Simulation summary

GFN1-xTB (tight binding) gives c-BN ((001) plane strained biaxially by -1.6%) a theoretical smallest direct gap of 9.903 eV. Measurements on BN (hexagonal (layered), P63/mmc) find a smallest direct gap of 6.42 eV (film, 300 K, photocurrent excitation spectroscopy).
HSE06 hybrid DFT predicts that ordered In₀.₇₅Ga₀.₂₅P₀.₅As₀.₅ in R3m, #160 has a theoretical smallest direct gap of 0.609 eV.
HSEsol predicts that AlLu₄NbO₁₀ in Cc, #9 has a theoretical smallest direct gap of 5.027 eV.
r2SCAN meta-GGA gives O₂Ti-II (under uniaxial strain of +0.8% in the [001] direction) a theoretical smallest direct gap of 2.978 eV. Experiment gives unstrained O2Ti (anatase, I41/amd) a smallest direct gap of 3.5 eV.
HSE06@PBE gives BaLaO₆PPb in F4̄3m, #216 ((001) plane strained biaxially by +3%) a theoretical smallest direct gap of 4.309 eV.
PBE+D3 gives Al₂O₃ in R3m, #160 (under uniaxial strain of +1.6% in the [0001] direction) (remark: doubtful) a theoretical smallest direct gap of 4.078 eV. In experiments on unstrained Al2O3 (α, R-3c), the band gap is 8.8 eV (direct).
r²SCANh predicts that shcherbinaite (O₅V₂) ((100) plane strained biaxially by +3%) has a theoretical smallest direct gap of 3.382 eV. As measured, unstrained O5V2 (Pmmn) has a smallest direct gap of 2.3 eV (powder, diffuse reflectance).
mBJ predicts that O₈Si₂SnTi in Immm, #71 has a theoretical smallest direct gap of 3.136 eV.
HSE06@PBE gives Cl₄K₂Pd in P4/mmm, #123 a theoretical smallest direct gap of 3.189 eV. As measured, it has an optical gap of 1.83 eV (single crystal, 8 K, optical absorption).
GW (G0W0 from LDA) predicts that rock-salt HK has a theoretical smallest direct gap of 5.894 eV.
HSE06@PBE predicts that ordered Hf₀.₅Zr₀.₅O₂ in P4̄m2, #115 has a theoretical smallest direct gap of 6.350 eV.
PBEsol+D3 predicts that Al6P5As in P3m1 (at 1 GPa) has a theoretical smallest direct gap of 2.104 eV.
r²SCAN+D4 gives α-quartz O₂Si in P3₁21, #152 a theoretical smallest direct gap of 6.769 eV. Experimentally, O2Si (P42/mnm) has an optical gap of 8.75 eV (single crystal, 290 K, optical absorption threshold).
PBE0 predicts that GaInS₃ in R3c, #161 (+3% biaxial (0001) strain at constant perpendicular cell length) has a theoretical smallest direct gap of 1.728 eV. Experiment gives unstrained GaInS3 (P61) a band gap of 2.73 eV (imaging spectroscopic ellipsometry).
PW91 gives scheelite-type INaO₄ in I4₁/a, #88 (external pressure of 3 GPa) a theoretical smallest direct gap of 2.087 eV.
HSE06@PBE gives gamma-TeO2 in P212121 (+0.75% biaxial strain in the (001) plane) a theoretical smallest direct gap of 4.365 eV. As measured, unstrained TeO2 (alpha-TeO2 (paratellurite), P41212) has a smallest direct gap of 3.79 eV (powder, diffuse reflectance spectroscopy).
PBE0@PBE gives ordered Mg₀.₂₅Zn₀.₇₅O in Cm, #8 ((001) plane strained biaxially by +3%) a theoretical smallest direct gap of 3.508 eV. As measured, Mg0.25Zn0.75O (alloy, wurtzite, P63mc) has a band gap of 3.8 eV (film, 300 K, optical absorption).
PBE0 predicts that AsB₄N₃ in P6̄m2, #187 (with the lattice vectors of B₄N₃P) has a theoretical smallest direct gap of 1.215 eV.
PBE0 gives AlBiLa₂O₆ in R3̄, #148 a theoretical smallest direct gap of 4.098 eV.
PBE0 gives BiMnNa in P4/nmm, #129 a theoretical smallest direct gap of 1.783 eV and a largest single-site spin moment (m_max) of 4.339 Bohr magnetons. In the lab, it shows an ordered moment of 4.58 μB (PbFCl type, for Mn, extrapolated to 0 K).
GW (G0W0 from PBEsol) predicts that cubic O₃SrTi has a theoretical smallest direct gap of 3.634 eV. In experiments on O3SrTi (Pm-3m), the smallest direct gap is 3.75 eV (perovskite, ellipsometry).
PBE0 predicts that Al₂CS in P3m1, #156 (with the lattice vectors of Ga₂CS) has a theoretical smallest direct gap of 3.846 eV.
PBE+U gives orthorhombic ZnGeN2 in Pna21 a theoretical smallest direct gap of 1.945 eV. Experiment gives ZnGeN2 (Pna21) a band gap of 3.4 eV (direct).
B3PW91 predicts that ordered Cd₀.₇₅Hg₀.₂₅S in P3m1, #156 (with the lattice vectors of Cd₃HgSe₄) has a theoretical smallest direct gap of 1.435 eV.